| Formula | Space group | Functional | Remark | Enthalpy of formation [eV/atom] | experiment |
|---|---|---|---|---|---|
| C7H6As2 | P21 | r2SCAN+rVV10 | doubtful: it includes the strain energy of another functional's geometry | 0.11 | - |
| Cu3 Ir1 Nb2 | P63/mmc, #194 | vdW-DF2 | doubtful: it includes the strain energy of another functional's geometry | 0.06 | - |
| Cu1 Ni3 | Pmmn, #59 | MACE-MPA-0 (machine-learned potential) | - | 0.05 | - |
| C5H4N2O2 | P21/m, #11 | r2SCAN+D3(BJ)-ATM | - | -0.33 | - |
| Al2 As1 In4 P3 Sb2 | R3, #146 | PBEsol | doubtful: it includes the strain energy of another functional's geometry | -0.16 | - |
| Au2 Pb1 Se4 Si1 | I222, #23 | optB88-vdW | doubtful: it relaxed to a cell whose proportions differ from the given one's by over 8% | -0.27 | - |
| Ag1 Sb3 Sn2 | Cm, #8 | PBEsol | - | 0.10 | - |
| In4 Pd1 | I41/a, #88 | PBEsol | - | -0.23 | - |
| Ba2 Ga1 O6 W1 | Fm-3m, #225 | rSCAN | - | -2.65 | - |
| Hf1 Ir1 Pd1 | Cmcm, #63 | HSE06 | - | -0.86 | - |
| Fr3CuAg2As2 | C2/m | r2SCAN+D4+SOC | doubtful: it includes the strain energy of another functional's geometry | -0.35 | - |
| C10F8 | P21/c | PET-MAD-S 1.6+D3(BJ) (machine-learned potential) | - | -0.85 | - |
| Cl1 I2 Na3 | Imm2, #44 | PBEsol | - | -1.48 | - |
| As3 Cu4 K1 | P4/mmm, #123 | PET-OMat-S (machine-learned potential) | - | -0.09 | - |
| Ag1 Cd1 Cs1 S2 | I-4m2, #119 | PBEsol | - | -0.69 | - |
| potassium hexachlorotantalate(IV) | Fm-3m, #225 | PBEsol | - | -1.67 | formation enthalpy -1684 kJ/mol, or -1.939 eV/atom (powder, 298.15 K, National Bureau of Standards evaluation of thermochemical measurements) |
| Ni1 Rh1 | I41/amd, #141 | PBEsol | - | 0.02 | - |
| Ge1 Ir2 Si1 Sr1 | I4mm, #107 | TM | - | -0.78 | - |
| Re2 S2 Se1 Te1 | Pm, #6 | rVV10 | - | -0.23 | - |
| LiSc4Ir2 | R-3m | optB86b-vdW | doubtful: it includes the strain energy of another functional's geometry | -0.69 | - |
| Hg2 Mg1 S1 Te2 | P3m1, #156 | PBEsol | - | -0.45 | - |
| As4 In8 N3 Sb1 | P3m1, #156 | TM | doubtful: it includes the strain energy of another functional's geometry | 0.14 | - |
| C14N2H6TeSe | P1, #1 | HSE06+D3(BJ) | doubtful: the cell isn't fully relaxed | 0.15 | - |
| Co3 Cu1 W2 | R-3m, #166 | PET-OMat-S (machine-learned potential) | - | 0.12 | - |